Ag5NiSn2 (space group Pm, monoclinic), (100)-plane biaxial strain: +1% by DFT (PBE) => volume 19 Å³/atom
hcp Cd (space group P63/mmc), at 8 GPa by RPBE => volume 21 Å³/atom; vs experimental value: Cd (P63/mmc) at ambient pressure: volume 21.59 Å³/atom (diffraction)
SnGe (space group F-43m, cubic), pressure: 6 GPa by GFN1-xTB (tight binding) => volume 26 Å³/atom
TaNbO5 (space group I4mm, tetragonal) by PET-MAD-S 1.6+D3(BJ) (machine-learned potential) => volume 19 Å³/atom
CoSi (cobalt monosilicide) (space group F-43m, cubic) by GFN1-xTB (tight binding) => volume 17 Å³/atom
V2MnFe (space group P4/mmm, tetragonal) by vdW-DF-cx => volume 12 Å³/atom
ZrNb3C4 (space group R-3m, rhombohedral) by DFT (PBE) => volume 12 Å³/atom
KLiTa2O6 (space group R32) by SevenNet-0 (machine-learned potential) => volume 12 Å³/atom
BaHgS2 (space group R-3m, rhombohedral) by DFT (PBEsol) => volume 38 Å³/atom; vs experimental value: BaHgS2 (Pmc21): volume 27.86 Å³/atom (296 K, diffraction)
α-titanium tribromide by rev-vdW-DF2 => volume 27 Å³/atom; vs experimental value: volume 28.21 Å³/atom (diffraction)
RhPd (space group P4/mmm, tetragonal), ε_[110] = -1.2%, uniaxial by SCAN => volume 14 Å³/atom
Z-phase NbCrN by rev-vdW-DF2 => volume 11 Å³/atom; vs experimental value: volume 11.36 Å³/atom (diffraction)
SnSi4C5 (space group P3m1, trigonal), ε_[1-100] = +1%, uniaxial by DFT (PBEsol) => volume 11 Å³/atom
K3Cl2Br (space group I4/mmm, tetragonal), ε_[110] = +3%, uniaxial by PBE+D3(BJ) => volume 33 Å³/atom
LiPSe2 (space group Cc), +0.8% biaxial strain in the (100) plane by PET-OMAD-S (machine-learned potential) => volume 20 Å³/atom
Nb2S3Se (space group P3m1, trigonal) by PBE+D3(BJ) => volume 19 Å³/atom
Ta5NbN3 (space group Cm, monoclinic), (001)-plane biaxial strain: -1% by DFT (LDA) => volume 13 Å³/atom
Si3Ge2Sn (space group Imm2, orthorhombic), ε_[100] = -2.4%, uniaxial by DFT (PBE) => volume 24 Å³/atom
HgZnTe2 (space group P3m1, trigonal) by DFT (PBE) => volume 33 Å³/atom
WTiAl10 (space group P312, trigonal), ε_[0001] = -2%, uniaxial by DFT (PBEsol) => volume 15 Å³/atom
CdMg2Sb2 (space group P-3m1, trigonal) by MACE-MPA-0 (machine-learned potential) => volume 28 Å³/atom
SrCa3Hg2Sn2 (space group P-4m2, tetragonal), ε_[001] = -1.5%, uniaxial by PET-MAD-S 1.6 (machine-learned potential) => volume 29 Å³/atom
TaCoW2 (space group F-43m, cubic), (001)-plane biaxial strain: +3% by SevenNet-0 (machine-learned potential) (remark: not the ground state) => volume 15 Å³/atom
NaScZn4P4 (space group P2/m, monoclinic) by DFT (r2SCAN) => volume 18 Å³/atom